Computed values

* Zr₃MnO (space group Pm-3m, #221), ε = -3% along [110], all other strain components zero: CHGNet 0.3.0 (machine-learned potential) elastic strain energy 6.948 meV per atom, uniaxial normal stress (compression negative) -4.127 GPa
* KNbF6 (space group Fm-3m): DFT-HSE06 formation energy from the elements -3.32 eV atom⁻¹
* BaMgGeSe₄ (space group P4/nbm, #125): DFT-r2SCAN formation energy from the elements -1.31 eV atom⁻¹
* Sr₂MnO₂Cl₂ (space group I4/mmm, #139), -1.6% uniaxial strain parallel to [001]: DFT-HSE06 highest spin moment of any atom 4.303 Bohr magnetons, elastic strain energy 1.046 meV per atom, uniaxial normal stress (compression negative) -1.140 GPa
* YSc2S3 (space group P-3m1): DFT-r2SCAN formation energy from the elements -2.19 eV atom⁻¹
* NaBiTi₂O₆ (space group R3, #146): SevenNet-0 (machine-learned potential) volume per atom 12.2 Å³/atom
* ordered Hg₀.₂₅Zn₀.₇₅Se (space group R3m, #160): DFT-PBEsol formation energy from the elements -0.53 eV atom⁻¹
* stannite-type Cu₂HgSnTe₄, sheared by +0.75% between the [110] and [001] axes: MACE-MPA-0 (machine-learned potential) (remark: without LO-TO splitting) highest-frequency Γ mode without LO–TO splitting 166 cm^-1
* Sr₂PN (space group Cm, #8): AM05 (remark: doubtful: it includes the strain energy of another functional's geometry) energy of mixing ΔE_mix (reference states: SrN and SrP, both in space group C2/m) 99.21 meV per atom
* 4H-SnS2 (space group P63mc), +2% biaxial strain in the (0001) plane: DD-r2SCANH computed energy band gap 2.12 eV [measured: unstrained SnS2 (4-layer polytype, P63mc): band gap 2.22 eV (optical absorption)]
* Mg₅HgO₆ (space group P-6m2, #187): DFT-r2SCAN computed lowest direct bandgap 0.261 eV
* BaV₂PdO₈ (space group P-3, #147): SevenNet-l3i5 (machine-learned potential) (remark: without LO-TO splitting) highest-frequency Γ mode without LO–TO splitting 865 cm^-1
* ordered Ti₀.₅Zr₁.₅Ga (space group Fmm2, #42): DFT-r2SCAN formation energy from the elements -0.47 eV atom⁻¹
* Ti₃WZn₂ (space group P4/mmm, #123): r2SCAN+D3(BJ)-ATM D(E) averaged from about 0.4 eV below to about 0.4 eV above EF 0.816 states/eV per atom
* Na₆H₄IBr (space group C2/m, #12): optB88-vdW formation energy from the elements -0.76 eV atom⁻¹
* AgBO2 (space group C2/m): DFT-r2SCAN direction-averaged optical dielectric constant 3.523, isotropically averaged refractive index n(λ → ∞) 1.877
* Cs₂GeCl₂I₂ (space group I4/mmm, #139): DFT-r2SCAN minimum optical phonon frequency ω_min at the Γ point (imaginary modes negative) -164.8 cm^-1, direction-averaged optical dielectric constant 4.110, isotropically averaged refractive index n(λ → ∞) 2.027
* ZnSiO3 (space group R3c): r2SCAN+D3(BJ)-ATM formation energy from the elements -2.30 eV atom⁻¹ [measured: ZnSiO3 (phase not stated): formation enthalpy -1263 kJ/mol (298 K)]
* W₂TiAl (space group P4₂/mmc, #131): DFT-PBEsol (remark: without LO-TO splitting) highest-frequency Γ mode without LO–TO splitting 350 cm^-1
* K₂FeGeTe₄ (space group I-42m, #121), ε = +1% along [001], all other strain components zero: DFT-HSE06 highest spin moment of any atom 3.589 Bohr magnetons, elastic strain energy 0.136 meV per atom, uniaxial normal stress (compression negative) 0.670 GPa
* PbGe8Si3 (space group P3m1), +1.5% shear strain between [1-100] and [11-20]: GFN1-xTB (tight binding) (remark: without LO-TO splitting) highest-frequency Γ mode without LO–TO splitting 374 cm^-1
* RuPt₂ (space group I4/mmm, #139): GAM volume per atom 15.3 Å³/atom
* NbAl (space group Cmcm, #63): r2SCAN-L D(E) averaged from about 0.2 eV below to about 0.2 eV above EF 0.327 states/eV per atom, ⟨vF⟩ 4.637 10⁵ m/s
* ZnGa₂SnAs₄ (space group I-42m, #121): DFT-r2SCAN electron effective mass 0.04 m0